Crystal	Symmetry	System	measured	Method	Remark	Result
Ga5ScN6	Pmm2	-	-	r²SCAN	-	density 5.541 g/cm³; average nearest-neighbor distance ⟨d$_{NN}$⟩ 1.962 Å; lattice parameter a 3.229 Å; cell length b 9.747 Å; unit cell dimension c 4.548 Å; average nearest-neighbor distance at the 4-coordinate Sc site 2.075 Å
Ca$_2$CeIr	Cmcm, No. 63	-	-	SevenNet-0 (machine-learned potential)	-	formation enthalpy -0.38 eV/atom
AgZnGa2	Cmcm	-	-	PBEsol	-	lowest ω$_{opt}$(Γ) (< 0 if imaginary) 40.76 cm⁻¹
La$_2$RhIn$_4$Ge$_2$	I4/mmm, No. 139	-	-	MACE-MPA-0 (machine-learned potential)	-	elastic tensor component C$_{44}$ 30.04 GPa; isotropic Poisson ratio (VRH) 0.275; polycrystalline P-wave velocity 3.825 km s⁻¹; polycrystalline transverse sound velocity 2.131 km s⁻¹; elastic Debye temperature θ$_D$ 242.0 K
BaPt$_4$Ag	F$\bar{4}$3m, No. 216	-	-	PBEsol	-	density 15.13 g/cm³; average nearest-neighbor distance ⟨d$_{NN}$⟩ 2.859 Å; lattice parameter a 7.664 Å; average nearest-neighbor distance at the 16-coordinate Ba site 3.213 Å
orthorhombic CsPbBr$_3$	-	-	a = 5.874 Å (perovskite, on the paper's own axes), density 4.87 g/cm³ (orthorhombic, 300 K)	r²SCAN	-	lattice parameter a 9.848 Å; cell length b 4.610 Å; unit cell dimension c 16.95 Å; density 5.006 g/cm³; average nearest-neighbor distance ⟨d$_{NN}$⟩ 3.117 Å
Cu$_3$In$_2$Sb	P4/mmm, No. 123	-	-	PET-OMAD-S (machine-learned potential)	doubtful: it relaxed to a cell whose proportions differ from the given one's by over 8%	lowest ω$_{opt}$(Γ) (< 0 if imaginary) -49.13 cm⁻¹
LuGaO$_3$	Pm$\bar{3}$m, No. 221	-	-	BEEF-vdW	-	elastic tensor component C$_{44}$ 91.73 GPa; isotropic Poisson ratio (VRH) 0.274; polycrystalline P-wave velocity 6.040 km s⁻¹; polycrystalline transverse sound velocity 3.371 km s⁻¹; elastic Debye temperature θ$_D$ 498.6 K
Sc$_5$FeAg$_4$	P4/mmm, No. 123	-	-	r²SCAN	-	compression modulus 95 GPa
NbWZr$_2$S$_8$	P3m1, No. 156	-	-	rVV10	-	atomic volume 21.1 A^3/atom
AgAlGeS$_4$	P1, No. 1	-	-	LDA	doubtful	m$_h$* (harmonic average over directions) 0.948 m0
Ca$_2$Al$_2$Se$_5$	P$\bar{3}$m1, No. 164	-	-	MN12-SX	-	theoretical band gap 2.07 eV
Sr$_2$LuInTe$_4$	P2/m, No. 10	at a pressure of 2 GPa	-	HSE06	doubtful: the gap is so narrow that the bands may be crossed or inverted	theoretical E$_g$^dir 0.839 eV
C$_{30}$H$_{32}$N$_2$O$_2$	P$\bar{1}$, No. 2	at a pressure of 2 GPa	C30H32N2O2 (P-1) at ambient pressure: volume 9.14 Å³/atom (293 K, diffraction)	HSE06+D3(BJ)	doubtful: the cell isn't fully relaxed	atomic volume 7.6 A^3/atom
ZrTiPd$_2$Si$_2$	R3m, No. 160	(11$\bar{2}$0) biaxial strain, ε = +2.4%	-	PET-OMat-S (machine-learned potential)	-	energy relative to the unstrained structure 14.23 meV atom⁻¹; average in-plane stress (σ$_{xx}$ + σ$_{yy}$)/2 (tensile > 0) 5.179 GPa
ZnGe$_3$C$_2$	P3m1, No. 156	-	-	PET-MAD-S 1.6 (machine-learned potential)	-	atomic volume 15.3 A^3/atom
HfRuSi	P-62m	-	-	N12-SX	-	theoretical band gap 0.00 eV
GeSb$_2$S$_4$	I$\bar{4}$m2, No. 119	-	-	HSE06	doubtful: it includes the strain energy of another functional's geometry	formation enthalpy -0.08 eV/atom
ZrWSe4	P2/m	-	-	LDA	-	average DOS within approximately ±0.2 eV of the Fermi level 0.565 states/eV per atom
Y$_2$Co$_4$Si$_3$P	P4mm, No. 99	-	-	r²SCAN	-	atomic volume 14.3 A^3/atom
rutile NbO$_2$	P4$_2$/mnm, No. 136	-	a = 4.846, c = 3.031 Å (rutile, high-temperature form), density 5.9 g/cm³ (rutile type)	r²SCAN	-	lattice parameter a 4.942 Å; unit cell dimension c 2.891 Å; density 5.874 g/cm³; average nearest-neighbor distance ⟨d$_{NN}$⟩ 2.005 Å
Ni7AuIn4	P-6m2	-	-	AM05	-	average DOS within approximately ±0.4 eV of the Fermi level 0.766 states/eV per atom
K$_2$NbRuO$_6$	Fm$\bar{3}$m, No. 225	-	-	r²SCAN	-	lattice parameter a 7.864 Å; density 5.028 g/cm³; average nearest-neighbor distance ⟨d$_{NN}$⟩ 2.116 Å
Mn$_3$Al$_5$	P4/mmm, No. 123	-	-	LDA	-	formation enthalpy -0.21 eV/atom
BiIn2FeO6	R3	-	-	MACE-MPA-0 (machine-learned potential)	not the ground state	compression modulus 144 GPa
RuNiAl$_2$	P4/mmm, No. 123	-	-	r2SCAN+rVV10	-	atomic volume 12.5 A^3/atom
S	Cmcm	at 3 GPa	S (native sulfur, Fddd) at ambient pressure: band gap 2.6 eV (approximate)	HSE06+D3	-	theoretical band gap 1.59 eV
SbP	C2/m, No. 12	at a pressure of 2 GPa	-	r²SCAN	-	atomic volume 26.2 A^3/atom
Fe$_7$Al	I4/mmm, No. 139	-	-	WC	-	net magnetization 1.88 μB/atom
Ta$_2$WMo$_6$	C2/m, No. 12	uniaxial [001] strain of +1%	-	EAM (force field)	-	energy relative to the unstrained structure 1.468 meV atom⁻¹; uniaxial tensile stress (negative in compression) 2.916 GPa
Ti$_4$CoCu	P4/mmm, No. 123	at the lattice parameters of Ti$_4$CoAg	-	PBEsol	-	average nearest-neighbor distance ⟨d$_{NN}$⟩ 2.674 Å; average nearest-neighbor distance at the 12-coordinate Cu site 2.819 Å
EuHCl	P4/nmm, No. 129	-	a = 4.07 Å (powder, Guinier X-ray diffraction)	PBEsol	-	lattice parameter a 3.913 Å; unit cell dimension c 6.792 Å; density 6.018 g/cm³; average nearest-neighbor distance ⟨d$_{NN}$⟩ 2.574 Å; shortest bond length from Eu to its first coordination sphere 2.389 Å; longest Eu bond length in the first coordination shell 2.389 Å